First-principles data

With r2SCAN, we obtain for AgCu2Cl4 (I-4) a density of 3.823 g/cm³, a mean distance to the nearest neighbour of 2.317 Å, a lattice constant a of 5.683 Å, a lattice constant c of 10.13 Å and a mean distance from the Cl site to its 3 nearest neighbours of 2.374 Å.
Calculations on Ba2SeH2 (Fmmm) with AFQMC yield a cohesive energy of 3.509 eV/atom.
With HSE06, we obtain for KBr2Cl (R-3m) a highest zone-centre vibration of the computed cell of 177.8 cm⁻¹ and an energy of mixing from KBr3 and KCl3 in the R-3m structure of 74.38 meV/atom.
With PBEsol, we obtain for Mg2Cd3Se5 (R3m) (+1.2% shear, axes [1-100] and [11-20]) an energy relative to the unstrained cell of 0.218 meV/atom and a shear stress of 0.212 GPa.
With MACE-MPA-0 (machine-learned potential), we obtain for GaPdYLa (Amm2) (remark: doubtful: it relaxed to a cell whose proportions differ from the given one's by over 8%) a shear modulus (Hill average) of 16.46 GPa, a Young's modulus (Hill average) of 44.87 GPa, a Poisson's ratio (Hill average) of 0.363, a longitudinal speed of sound in a polycrystal of 3.383 km/s, a transverse speed of sound in a polycrystal of 1.569 km/s and an elastic Debye temperature of 179.7 K.
Calculations on SrLiNaBr4 (Cm) (at 2 GPa) with PBEsol yield a lowest optical phonon at the zone centre (negative if imaginary) of 37.58 cm⁻¹.
Calculations on scandium niobate (Pnc2) with HSE06 yield a lattice constant a of 5.097 Å, a lattice constant b of 4.797 Å, a lattice constant c of 5.696 Å, a density of 4.813 g/cm³ and a mean distance to the nearest neighbour of 1.929 Å.
Calculations on TiNbRu (I4mm) with PET-MAD-S 1.6 (machine-learned potential) yield a lowest optical phonon at the zone centre (negative if imaginary) of 171.9 cm⁻¹.
Calculations on GaZnBa (Imm2) with HSE03+SOC yield a density of states within about 0.2 eV of the Fermi level of 0.431 states/eV per atom.
With HSE06, we obtain for TaCs3O2S2 (Imm2) a calculated smallest direct gap of 4.066 eV.
Calculations on SbSO (I4/mmm) (+2% axial strain in the [110] direction) with HISS (remark: doubtful) yield a calculated smallest direct gap of 1.604 eV.
With SevenNet-l3i5 (machine-learned potential), we obtain for GaCaH5 (P2_1) (under biaxial strain of +3% in the (001) plane) a mean in-plane stress, positive in tension of 1.410 GPa.
With PBEsol, we obtain for Na5H3F2 (C2/m) an electron effective mass of 0.69 electron masses.
Calculations on Mg3ZnS4 (Cmmm) with r2SCAN yield a volume of 17 Å³ per atom.
Calculations on 3R-molybdenum ditelluride (R3m) with LDA yield a formation energy of -0.2 eV per atom. When MoTe2 (P21/m) is measured, the formation enthalpy is -84 kJ/mol (powder, 298.15 K, quoted from O'Hare and Hope).
Calculations on nitrous oxide (Pnma) (at 1 GPa) with rVV10 (remark: without LO-TO splitting) yield a highest zone-center phonon of 2235 cm⁻¹.
Calculations on Tl2Se (P-3m1) with vdW-DF-cx yield a volume of 32 Å³ per atom.
Calculations on ZnCoMn2 (P4mm) (at 5 GPa) with r2SCAN (remark: without LO-TO splitting) yield a highest zone-center phonon of 268 cm⁻¹.
With HSE06, we obtain for CuInCa2P2 (P-6m2) (in the unit cell of Ca2AuCuP2) a calculated band gap of 0.0 eV.
Calculations on TaN (P-62m) (-1.6% biaxial strain in the (0001) plane) with r2SCAN yield a density of states within about 0.2 eV of the Fermi level of 0.083 states/eV per atom, an energy relative to the unstrained cell of 13.30 meV/atom and a mean in-plane stress, positive in tension of -11.91 GPa.
Calculations on copper gallium sulfide (R-3m) with MACE-MPA-0 (machine-learned potential) yield a shear modulus (Hill average) of 19.96 GPa, a Young's modulus (Hill average) of 54.75 GPa, an elastic constant C11 of 93.73 GPa, an elastic constant C12 of 38.87 GPa, an elastic constant C13 of 43.70 GPa and an elastic constant C33 of 257.6 GPa.
With r2SCAN+D3(BJ)-ATM, we obtain for BiBa2K2Sb (P-4m2) (remark: without LO-TO splitting) a highest zone-center phonon of 130 cm⁻¹.
With PBEsol, we obtain for KNaF2 (R-3m) a lowest optical phonon at the zone centre (negative if imaginary) of 135.1 cm⁻¹, a mean electronic relative permittivity of 1.991, a long-wavelength refractive index (mean over directions) of 1.411 and a birefringence (extraordinary less ordinary index) of 0.001.
Calculations on SnGe (P-3m1) with vdW-DF3-opt1 yield a density of states within about 0.2 eV of the Fermi level of 0.234 states/eV per atom and a mean Fermi velocity of 4.396 10⁵ m/s.
Calculations on GaAlY6N2 (Fm-3m) (+2.25% shear, axes [110] and [001]) with PBEsol yield a lowest optical phonon at the zone centre (negative if imaginary) of 45.02 cm⁻¹.
Calculations on NiAs-type PtSn (P63/mmc) with WC (remark: without LO-TO splitting) yield a highest zone-center phonon of 184 cm⁻¹.
With BEEF-vdW, we obtain for CuRbTe (P6_3/mmc) a volume of 33 Å³ per atom.
Calculations on alpha-V2O5 (Pmmn) (+3% biaxial strain in the (100) plane) with r2SCAN yield a lowest optical phonon at the zone centre (negative if imaginary) of 69.86 cm⁻¹, a mean electronic relative permittivity of 4.812 and a long-wavelength refractive index (mean over directions) of 2.194. When unstrained V2O5 (Pmmn) is measured, the electronic permittivity is 4 and the refractive index is 2.42.
With vdW-DF-cx, we obtain for Au2Nb (P6/mmm) (at 12 GPa) a lowest optical phonon at the zone centre (negative if imaginary) of 57.29 cm⁻¹.
With r2SCAN, we obtain for InWV2 (P4/mmm) (in the unit cell of Ti2WIn) a density of states within about 0.2 eV of the Fermi level of 0.549 states/eV per atom, a mean Fermi velocity of 2.564 10⁵ m/s, a spin polarisation near the Fermi level of 9.94 % and a largest spin moment on one atom of 0.777 μB.
Calculations on beta-cristobalite-type germanium dioxide (I-42d) (under biaxial strain of +3% in the (001) plane) with PET-OMat-S (machine-learned potential) yield a mean lattice thermal conductivity at 300 K of 15.04 W/(m K), a lattice thermal conductivity across the c axis at 300 K of 17.27 W/(m K), a lattice thermal conductivity along the c axis at 300 K of 10.58 W/(m K) and a mean lattice thermal conductivity at 300 K with a single isotope of each element of 15.35 W/(m K). Measurements on GeO2 (P42/mnm) find a thermal conductivity of 52.9 W/(m K) (film, 1100 nm, along c, 300 K, time-domain thermoreflectance).
With r2SCAN, we obtain for LiGeNO (Pmmn) a volume of 9 Å³ per atom.